The (011) face of orthorhombic C2 Ta2 Zr1 (space group No. 71) was studied in the study of adsorption in the RPA (on RPBE's orbitals and structures), where its RPA site-preference energy of CO (top minus best other site) equals 0.57 eV. Within HSE06 with spin-orbit coupling where it matters, at 300 K, orthorhombic disilicon dinitride oxide (space group No. 36) is found to have an n-type DOS effective mass md* at the HSE06 level of 0.47 m_e. Within RPBE, the (0001) face of rhombohedral Cs2 Hg1 Pd2 (space group No. 166) is found to have a H adsorption energy (RPBE) of 0.14 eV. A chlorine interstitial in orthorhombic Ba1 Ge1 Ni1 (space group No. 62) was studied in r2SCAN, where its binding energy of a single interstitial Cl atom equals 1.55 eV, its effective volume of one added chlorine atom equals 30.3 Å³ and its ΔM_tot of the cell on adding one Cl atom equals 0.00 Bohr magnetons. Within r2SCAN, hexagonal Fe3 Y1 (space group No. 194) is found to have a ρ of 6.74 g/cm³, a decomposition energy (negative if stable) of 28 meV per atom, a cohesive energy (E_coh) of 4.52 eV/atom and a D(EF) of 0.53 per eV per atom. A cobalt interstitial in orthorhombic Ag2 Ge1 S1 Se2 (space group No. 36) was studied in the study of a defect (r²SCAN+rVV10, against HSE06's band edges), where its ΔEf of the defect at midgap under optimal growth conditions for its formation equals 1.52 eV and its interstitial E_f at EF = Eg/2 (elemental chemical potential) equals 0.84 eV. orthorhombic Cd1 O4 Pu1 (space group No. 65) was studied in r2SCAN, where its elastic shear modulus equals 43 GPa and its Young's modulus E equals 115 GPa. Within r2SCAN, a dilute Al dopant in tetragonal Co4 Ge6 Mn1 (space group No. 121) is found to have an aluminum heat of solution of -0.64 eV, a dissolution energy of aluminum at saturation of 0.23 eV and a volume change per Al solute atom of -0.6 Å³. Tb3Se4 (space group I-43d) was studied in r²SCAN+rVV10, where its mean atomic volume equals 23 Å³ per atom. When it is measured, the volume is 23.60 Å³/atom (diffraction). Within r2SCAN, tetragonal B1 Cu2 Ga1 O4 (space group No. 82) is found to have a ρ of 5.78 g/cm³, a decomposition energy (negative if stable) of 183 meV per atom and a cohesive energy (E_coh) of 5.01 eV/atom. Within HSE06, LaBiO4 (space group C2/c) is found to have a mean atomic volume of 15 Å³ per atom. Cu2ZnSiTe2S2 (space group C2) was studied in DD-r²SCANH with spin-orbit coupling, where its computed VBM–CBM gap equals 1.7 eV. tetragonal Ba24 Cu1 O40 Sn7 (space group No. 82) was studied in HSE06, where its computed VBM–CBM gap equals 0.0 eV. Within r²SCAN+rVV10, cubic cesium nickel ferrocyanide (space group No. 225) (remark: the magnetic order is undecided) is found to have a net magnetization of 0.1 μB/atom. trigonal N3 Sc1 Y2 (space group No. 164) was studied in r2SCAN, where its formation energy per atom equals -2.0 eV/atom. The (11-1) face of monoclinic Al3 N4 Y1 (space group No. 8) was studied in r2SCAN, where its surface energy equals 1.4 J m-2. Within r2SCAN, Mn2CoB2 (space group P4/mbm) is found to have a mean atomic volume of 9 Å³ per atom. 2H-niobium diselenide (ISPIN = 1) was studied in r²SCAN+rVV10, where its mean atomic volume equals 22 Å³ per atom. In experiments on NbSe2 (P63/mmc), the volume is 21.44 Å³/atom (diffraction). monoclinic O8 Si2 V3 (space group No. 14) was studied in r2SCAN (remark: the magnetic order is undecided), where its net magnetization equals 0.5 μB/atom. Within PBEsol, the (100) face of cubic Laves phase HfNi₂ (ISPIN = 1) is found to have a surface energy of 2.4 J m-2. Pr2NbO4(AsO4) (space group I-4m2) was studied in HSE06 (remark: 4f levels left out), where its computed Eg (direct) equals 6.04 eV. monoclinic C8 V15 W1 (space group No. 8) was studied in r2SCAN, where its formation energy per atom equals -0.5 eV/atom. Within PBEsol, the (110) face of L12 TaRh₃ (space group No. 221) is found to have a vacuum work function of 4.4 eV. monoclinic Ag6 Ga1 Mg3 (space group No. 11) was studied in r2SCAN, where its bulk elastic modulus equals 80 GPa. The (0001) face of ilmenite cadmium titanate (space group No. 148) was studied in r2SCAN (remark: on (0001), next to Cd and O), where its dissociation barrier of adsorbed H₂ (r2SCAN) equals 0.40 eV, its Ea(H₂(g) dissociative adsorption, r2SCAN) equals 0.315 eV, its dissociative chemisorption energy of H₂ with fragments on neighbouring sites at the r²SCAN level equals -0.42 eV and its r2SCAN transition-state energy for H₂ dissociation equals 0.31 eV. hexagonal N1 Ti2 Zn1 (space group No. 194) was studied in LDA, where its elastic shear modulus equals 102 GPa and its Young's modulus E equals 254 GPa. Within the study of a defect (r²SCAN, against HSE06's band edges, with one trapped carrier's self-interaction removed), an indium substitutional on titanium in monoclinic O5 Pb3 Ti1 (space group No. 4) is found to have a ΔEf of the defect at midgap under optimal growth conditions for its formation of 0.43 eV. Within r2SCAN, LiBeN (space group P21/c) is found to have a net magnetization of 0.0 μB/atom. Within r²SCAN+rVV10, rhombohedral Ge5 Te6 (space group No. 166) is found to have an exfoliation energy (E_exf) of 22.3 meV Å⁻² and an exfoliation energy per unit area without the van der Waals term of 5.88 meV Å⁻². The (101) face of orthorhombic Rh1 Tm1 Zn1 (space group No. 62) (slab: large) was studied in the study of adsorption in BEEF-vdW (on RPBE's structures), where its BEEF-vdW ensemble uncertainty in the C adsorption energy equals 0.40 eV. Within r²SCAN+rVV10, TiWRe (space group Cmcm) is found to have a bulk elastic modulus of 267 GPa. rhombohedral P1 Sb1 Th2 (space group No. 166) was studied in r2SCAN, where its mean atomic volume equals 29 Å³ per atom.